PW91 gives CoNi2Ge6 (I4/mmm) an electronic density of states near the Fermi level (within about 0.2 eV) of 0.392 states/eV per atom.
PBEsol predicts that AgCuTa2O6 (R32) (-1% uniaxial strain along [0001]) has a strain energy of 0.640 meV atom⁻¹ and a tension-positive uniaxial stress of -1.609 GPa.
PBE gives MgFeO2 (R-3m) (+0.8% biaxial strain in the (0001) plane) an electronic density of states near the Fermi level (within about 0.2 eV) of 0.446 states/eV per atom, a mean Fermi velocity ⟨v_F⟩ of 2.045 10⁵ m/s, a spin polarization P close to the Fermi level of -100 % and a maximum site-projected spin moment of 3.555 μ_B.
PBE gives Cu12Sn3Sb (Pmm2) (+1.5% biaxial strain in the (001) plane, other dimensions held) an electronic density of states near the Fermi level (within about 0.4 eV) of 0.262 states/eV per atom and an average in-plane stress (tensile positive) of 3.418 GPa.
r2SCAN predicts that vanadium mononitride (Fm-3m) (on the lattice of NbN) has an electronic density of states near the Fermi level (within about 0.2 eV) of 1.096 states/eV per atom, a mean Fermi velocity ⟨v_F⟩ of 1.948 10⁵ m/s, a spin polarization P close to the Fermi level of 85.74 % and a maximum site-projected spin moment of 1.746 μ_B.
HSE06@PBE gives BaSrHf2O6 (P4/mmm) (P4/mmm order with 33% unlike pairs) a calculated band gap of 5.39 eV.
SevenNet-0 (machine-learned potential) predicts that ordered In0.5Al0.5N (P3m1) has a volume of 13.2 Å3/atom.
PET-MAD-S 1.6 (machine-learned potential) predicts that Ag2FBr (P4/mmm) (remark: without LO-TO splitting) has a highest phonon wavenumber at q = 0 (without LO–TO splitting) of 205 cm-1.
PBEsol gives CuAl5 (Pmmn) a volume of 15.4 Å3/atom.
PBEsol predicts that LFP (I-4) (spins alternating (101) planes) has a volume of 11.9 Å3/atom. Experiment gives LiFePO4 (Pnma) a volume of 10.40 Å³/atom (293 K, diffraction).
revTPSS gives SrCaHfAlO6 (F-43m) (-4.5% biaxial strain in the (001) plane) a calculated band gap of 0.00 eV.
PBEsol predicts that cobalt ferrite (Fd-3m) (remark: doubtful) has a net magnetization of 0.56 Bohr magnetons per atom. Measurements on it find a saturation moment per atom of 0.529 μB (inverse spinel, extrapolated to 0 K).